Calculated properties

Compound  Space group  System  experiment  Functional  Remark  Result
Co$_2$NiIn$_3$  P4/mmm, tetragonal  -  -  PBEsol  -  formation energy from the elements 0.01 eV per atom
MnRh$_3$Ga$_2$  P-3m1, trigonal  up-up-down-down spin configuration  -  PBEsol  doubtful  energy relative to the ferromagnetically initialized state 29.14 meV per Mn atom
Sc6TeO12  R-3  at 8 GPa  -  HSE06  -  computed lowest direct band-gap energy E$_{dir}$ 5.772 eV; median optical excitation energy 10.69 eV
MoCo3Si4  R3  -3% biaxial strain in the (10-10) plane  -  r2SCAN  -  volume 11.4 A^3/atom
antiperovskite Ba3SnO  Pm-3m  at 6 GPa  Ba3SnO (Pm-3m) at ambient pressure: volume 32.34 Å³/atom (diffraction)  PBEsol  -  volume 27.9 A^3/atom
Ta$_2$SnS$_4$Se$_2$  P3m1, trigonal  -  -  BEEF-vdW  -  volume 23.5 A^3/atom
Ca$_2$NbO$_4$  I4/mmm, tetragonal  -  -  r2SCAN  -  volume 13.5 A^3/atom
cubic niobium stannide  -  -3% biaxial strain in (110), no Poisson relaxation  -  r2SCAN  doubtful: the cells may differ in a second way, such as a distortion that only some of them made, so their differences needn't come from the stated change  near-Fermi-level density of states (DOS, window half-width ≈ 0.2 eV) 1.190 states/eV per atom